rhombohedral Al4C3 (R-3m); mBJ; theoretical VBM–CBM gap 2.0 eV; vs expt.: band gap 2.3 eV (single crystal, optical absorption)
Bi₃SbS₆ (#160); PBE+D3; conduction-band effective mass 0.22 mₑ
K₈GaNbO₈ (#12); SevenNet-l3i5 (machine-learned potential); E_f -1.5 eV per atom
MoRu3 (Pm-3m); DFT (PBE); electronic density of states near the Fermi level (within about 0.2 eV) 0.943 states/eV per atom; ⟨v_F⟩ 4.870 10⁵ m/s; isotropic shear modulus μ (Hill approximation) 160.7 GPa; isotropic Young's modulus in the Voigt–Reuss–Hill (VRH) scheme 409.0 GPa; C11 434.6 GPa; C12 232.8 GPa